ilmenite-type CoTiO₃ / PBE+U / largest on-site spin moment 2.621 Bohr magnetons [measured: ordered moment 3.08 μB (for Co, at 1.5 K, by neutron diffraction, on a powder)]